Formula & Symmetry & System & Functional & Remark & Volume [Å³ per atom] & measured \\
\hline
NiAg4Al5 & #156 & biaxially strained by -2% in the (0001) plane & DFT-PBEsol & - & 15.2 & - \\
C32H34N2O2S2 & #2 & - & PBEsol+D3(BJ) & doubtful: the cell isn't fully relaxed & 8.5 & volume 9.44 Å³/atom (173 K, diffraction) \\